Simulation summary

Crystal, Symmetry, System, Method, Remark, Result, expt.
CaClF, P4/nmm, same cell size and shape as SrFCl, r2SCAN+D3(BJ), without LO-TO splitting, highest phonon wavenumber at q = 0 (without LO–TO splitting) 307 cm⁻¹, -
ilmenite CdO3Sn, R-3, under uniaxial strain of +3% in the [0001] direction, AM05, -, calculated Eg^dir 1.311 eV, "unstrained CdO3Sn (ilmenite, R-3): band gap = 3.07 eV"
MgO3Zn2, Imm2, at 10 GPa, vdW-DF-cx, -, orientationally averaged effective hole mass (harmonic average) 0.700 m₀, -
AuCl, -, sheet, DFT-PBE, doubtful, unit-cell edge length b 6.206 angstrom; mean nearest-neighbor separation 2.365 angstrom; height difference Δz between the highest and lowest atoms 3.599 angstrom; minimum distance from Cl to its nearest neighbors 2.365 angstrom; longest Cl bond length in the first coordination shell 2.365 angstrom, -
CuSe4W, P-1, -, DFT-PBE, -, volume 22.3 Å³/atom, -
CdHgSeTe, Pmm2, -, mBJ, -, calculated energy band gap 0.64 eV, -
Fe2CoNi, P4/mmm, -, DFT (LDA), -, DOS near EF (about ±0.2 eV) 1.262 states/eV per atom; ⟨vF⟩ 2.283 10⁵ m/s; degree of spin polarisation around EF -75.97 %; maximum local spin moment 2.653 μB, -
As2Ga7P5, R3m, +1.5% (10-10) biaxial strain, GFN1-xTB (tight binding), -, strain-induced change in total energy 3.981 meV/atom; mean in-plane stress σ∥ (positive = tensile) 1.838 GPa, -
InGa2Al2P5, Imm2, -, DFT (LDA), -, electron band mass 0.35 m₀, -
NbCo2Ni, P4/mmm, -, DFT-PBEsol, -, volume 11.6 Å³/atom, -
Al3InO6, Cm, +2.4% (010) biaxial strain, MACE-MPA-0 (machine-learned potential), -, volume 11.3 Å³/atom, -
S4VZr, Pc, "collinear AFM, moments changing sign from one (001) plane to the next", DFT-PBEsol, -, DOS near EF (about ±0.4 eV) 0.445 states/eV per atom; maximum local spin moment 0.926 μB; relative energy vs. FM start 71.19 meV per V atom, -
Rb2CrGe3O9, R3, -, DFT-r2SCAN, -, maximum local spin moment 2.060 μB, -
GeSiO4, Cmmm, -0.75% biaxial strain in the (001) plane, rigid-ion Morse (force field), without LO-TO splitting, highest phonon wavenumber at q = 0 (without LO–TO splitting) 1017 cm⁻¹, -
C6PbSi5, P3m1, -, DFT-PBE, -, calculated energy band gap 0.16 eV, -
chalcopyrite As2GeZn, I-42d, "uniaxially strained by +1.5% along [001], zero transverse strain", PET-OMat-S (machine-learned potential), -, softest optical mode frequency at q = 0 (negative if unstable) 71.63 cm⁻¹, -
Al3AsSb2, Cm, -, SCAN, doubtful: it includes the strain energy of another functional's geometry, formation enthalpy -0.31 eV atom⁻¹, -
BiBr12Cs4Nb, R-3m, -, DFT-PBE, without LO-TO splitting, highest phonon wavenumber at q = 0 (without LO–TO splitting) 247 cm⁻¹, -
BiSb3Te6, R3m, "-4.5% equibiaxial strain in (0001), other strain components zero", CHGNet 0.3.0+D3(BJ) (machine-learned potential), -, strain-induced change in total energy 38.84 meV/atom; mean in-plane stress σ∥ (positive = tensile) -4.952 GPa, -
rutile-type O2W, -, -, DFT-PBEsol, -, volume 11.0 Å³/atom, O2W (P21/c): volume = 11.09 Å³/atom (diffraction)
Al2PAs, R3m, -, DFT-PBEsol, -, softest optical mode frequency at q = 0 (negative if unstable) 85.18 cm⁻¹, -
RbTlF4, P4/mbm, -, DFT-PBE, -, electron band mass 0.58 m₀, -
PtS2Se2Sn, -, atomically thin sheet, DFT-HSE06, -, valence band maximum below the vacuum level 6.01 eV, -
perovskite GeMgO3, -, -, rigid-ion Morse (force field), -, volume 9.4 Å³/atom, "GeMgO3 (C2/c): volume = 10.88 Å³/atom (293 K, diffraction)"
Li2O5Sn2, Ccc2, under uniaxial strain of +1.5% in the [010] direction, DFT-PBEsol, -, longest Sn bond length in the first coordination shell 2.006 angstrom; mean transverse strain ε_trans -0.698 %, -
CdPb3SeTe3, Amm2, "[010], [100] shear strain component = +2.4%", PET-MAD-S 1.6 (machine-learned potential), -, strain-induced change in total energy 0.657 meV/atom; σ_shear 0.267 GPa, -
β-quartz GeO2, -, at 6 GPa, DFT (LDA), -, volume 15.2 Å³/atom, GeO2 (P42/mnm) at ambient pressure: volume = 9.22 Å³/atom (diffraction)
MnO4Se, Cmcm, in the ferromagnetic phase, DFT-r2SCAN, -, volume 13.1 Å³/atom, MnO4Se (Pnma): volume = 13.39 Å³/atom (diffraction)
FePtSb, P-62m, at 6 GPa, vdW-DF, -, total magnetic moment per atom 0.84 Bohr magnetons per atom, -
hcp Zr, -, -, EAM (force field), without LO-TO splitting, highest phonon wavenumber at q = 0 (without LO–TO splitting) 200 cm⁻¹, -
MoSSe, -, "atomically thin sheet, in-plane εxx = εyy = +3%", DFT-PBEsol, -, orientationally averaged effective hole mass (harmonic average) 2.409 m₀; strain-induced change in total energy 24.19 meV/atom; mean normal membrane stress (tension positive) 4.247 N/m, -
Al2GaInO6, P-3m1, "+1.6% equibiaxial strain in (0001), other strain components zero", DFT-PBE, -, strain-induced change in total energy 7.020 meV/atom; mean in-plane stress σ∥ (positive = tensile) 6.794 GPa, -